Simulation summary

| crystal | symmetry | system | method | remark | result | experimental value |
|---|---|---|---|---|---|---|
| BaMo2F8 | #71 | - | PBEsol | not the ground state; doubtful | electron effective mass 2.75 m_e | - |
| Al3B5N5P3 | #8 | - | mTASK | - | electron effective mass 0.83 m_e | - |
| MgPb5S2Se4 | P-1 | neutral Se-on-Pb antisite (next to 2 S and 4 Se), 36-atom cell | RS-DDH+SOC | - | computed widest gap near the Fermi level 0.522 eV; computed gap between filled and empty levels 0.522 eV | - |
| BeTlCl3 | #12 | (110) surface, 6.8 Å thin film | r²SCAN | - | electron affinity 2.23 eV | - |
| Sr3NiAg | C2/m | - | HSE06 | doubtful: it includes the strain energy of another functional's geometry | formation energy -0.08 eV/atom | - |
| ordered Cd0.2Zn0.8O | #82 | - | N12 | - | onset of strong absorption (10 per μm) 2.455 eV; reflectance at 589 nm 13.68 %; refractive index at 589 nm 2.087; extinction coefficient at 589 nm 0.376; refractive index at 193 nm 1.971; extinction coefficient at 193 nm 0.594 | - |
| Ti2PBi | #194 | (11-20) surface, 9.1 Å thin film | r²SCAN | - | density of states within about 0.2 eV of the Fermi level 0.540 states/eV per atom | - |
| InSnCrF6 | #143 | - | LDA+U | - | largest spin moment on one atom 2.824 μB | - |
| NiHfAs2 | #62 | - | SevenNet-0 (machine-learned potential) | - | shear modulus (Hill average) 29.97 GPa; Young's modulus (Hill average) 82.89 GPa; Poisson's ratio (Hill average) 0.383; longitudinal speed of sound in a polycrystal 4.054 km/s; transverse speed of sound in a polycrystal 1.766 km/s; elastic Debye temperature 232.2 K | - |
| ordered Ta1.5Nb1.5S4 | #6 | - | r²SCAN | - | computed band gap 0.00 eV | - |
| Pd2Ni | #12 | Co_Pd defect (12-fold site), 1/24 substitution | PBEsol | - | density of states within about 0.4 eV of the Fermi level 1.511 states/eV per atom; spin polarisation near the Fermi level -50.49 %; net spin moment of the cell 18.49 μB; largest spin moment on one atom 2.133 μB | - |
| Ti3TaSn2 | #164 | (10-10) surface, 8.1 Å thin film | PBEsol | - | density of states within about 0.2 eV of the Fermi level 1.147 states/eV per atom | - |
| Cu2I3 | Cc | Ag substituting for Cu (site 2 of 2), 1 in 12 | r²SCAN+SOC | - | density of states within about 0.4 eV of the Fermi level 0.812 states/eV per atom | - |
| TiTaRu6 | #123 | Pd_Ru defect (next to 8 Ru and 4 Ti), 1/24 substitution | HSE06 | - | density of states within about 0.4 eV of the Fermi level 0.783 states/eV per atom | - |
| Ti2MnRh2CoAl2 | P-4m2 | Ni substituting for Co, 1 in 4 | r²SCAN | - | substitution energy -0.18 eV | - |
| BaSrCa2Pt | #123 | Ca_Ba^{0} defect, simulation box of 30 atoms | rev-vdW-DF2 | - | density of states within about 0.4 eV of the Fermi level 0.778 states/eV per atom | - |
| Rb2ZrCl4Br2 | I4/m | In substituting for Zr, 1 in 4 | r²SCAN | - | largest spin moment on one atom 0.119 μB | - |
| thortveitite-type In2Ge2O7 | C2/m | Cr substituting for Ge, 1 in 8 | r²SCAN | - | substitution energy -0.65 eV | - |
| ordered ScSe0.25S0.75 | #221 | Ti_Sc defect (next to 6 S), 1/16 substitution | PBEsol | doubtful | substitution energy 1.48 eV | - |
| HfTiNbN3 | #156 | (11-20) surface, 6.2 Å thin film | HSE06 | - | computed band gap 0.00 eV | - |
| Cu4CoSnSiS7 | #1 | - | r²SCAN+rVV10 | not the ground state; doubtful: it includes the strain energy of another functional's geometry | formation energy -0.56 eV/atom | - |
| A15 niobium-three-tin | - | - | r²SCAN | - | volume 18.6 Å³/atom | volume = 18.49 Å³/atom (diffraction) |
| Ti4Mo3 | #166 | - | EAM (force field) | without LO-TO splitting | highest zone-center phonon 284 cm-1 | - |
| HgMnO3 | #148 | Vac_O^{0} defect, simulation box of 40 atoms | r²SCAN | - | computed widest gap near the Fermi level 0.889 eV; computed gap between filled and empty levels 0.889 eV | - |
| Ge (germanium) | #96 | Li_Ge defect (site 1 of 2), 1/48 substitution | rVV10 | doubtful: it includes the strain energy of another functional's geometry | substitution energy 0.81 eV | - |
| Ag7Cu2 | #2 | - | r²SCAN | - | volume 16.0 Å³/atom | - |
| Co5Pt2Pd | I4/mmm | Ru substituting for Co (next to 6 Co, 2 Pd and 4 Pt), 1 in 20 | r²SCAN+rVV10 | - | density of states within about 0.4 eV of the Fermi level 0.816 states/eV per atom; spin polarisation near the Fermi level -62.64 %; largest spin moment on one atom 2.196 μB | - |
| BeZn5S3Se3 | #8 | As_S defect (site 2 of 3), 1/9 substitution | SCAN+rVV10 | - | net spin moment of the cell 1 μB; largest spin moment on one atom 0.226 μB | - |
| Pd2NiAu | #166 | (10-10) surface, 7.9 Å thin film | r²SCAN | - | surface energy 1.55 J/m2 | - |
| FrSbO3 | #148 | P_O defect, 1/18 substitution | PBEsol | - | net spin moment of the cell 1 μB; largest spin moment on one atom 0.565 μB | - |
| Ti5Si3 (pentatitanium trisilicide) | #193 | Sb_Si defect, 1/18 substitution | HSE06 | - | substitution energy 0.90 eV | - |
| SbTeSe | #12 | (100) surface, 6.3 Å thin film | HSE12s | doubtful: it includes the strain energy of another functional's geometry | surface energy 0.20 J/m2 | - |